DFT results

At the SevenNet-0 (machine-learned potential) level, Fe$_{2}$Cu$_{3}$Ge (iron copper germanide) (No. 194) shows a second-order elastic constant C$_{44}$ of 38.23 GPa, a Poisson's ratio ν$_{H}$ in the Hill approximation of 0.330, a v$_{L}$ (polycrystal) of 5.030 km/s, a shear sound speed (polycrystalline) of 2.533 km/s and a Debye temperature Θ$_{D}$ from the average sound velocity of 364.0 K.
Experiment gives NbN (hexagonal epsilon-NbN, P63/mmc) a Poisson's ratio of 0.272 (ceramic, 300 K, ultrasonic interferometry), a longitudinal speed of sound of 8.77 km/s (ceramic, 300 K, ultrasonic interferometry), a transverse speed of sound of 4.91 km/s (ceramic, 300 K, ultrasonic interferometry) and a Debye temperature of 738 K (ceramic, 300 K, from elastic constants, ultrasonic interferometry). According to SevenNet-l3i5 (machine-learned potential), NbN (niobium nitride) (No. 109) has a second-order elastic constant C$_{44}$ of 109.3 GPa, a Poisson's ratio ν$_{H}$ in the Hill approximation of 0.274, a v$_{L}$ (polycrystal) of 7.527 km/s, a shear sound speed (polycrystalline) of 4.201 km/s and a Debye temperature Θ$_{D}$ from the average sound velocity of 624.7 K.
At the DFT (PBEsol) level, TiCo4Pt (F-43m) shows a second-order elastic constant C$_{44}$ of 92.72 GPa, a maximum spin magnetic moment on a single atom of 1.428 μ_B, a magnetocrystalline anisotropy energy (positive for an easy axis) of 0.000 meV atom⁻¹, a K$_{u}$ of 0.000 MJ/m³, an orbital magnetic moment of the most magnetic element of 0.051 μ_B and a Poisson's ratio ν$_{H}$ in the Hill approximation of 0.329.
At the MACE-MPA-0 (machine-learned potential) level, Y8FeSb3Te4 (R-3m) shows a second-order elastic constant C$_{44}$ of 38.80 GPa, a Poisson's ratio ν$_{H}$ in the Hill approximation of 0.262, a v$_{L}$ (polycrystal) of 4.079 km/s, a shear sound speed (polycrystalline) of 2.316 km/s and a Debye temperature Θ$_{D}$ from the average sound velocity of 248.2 K.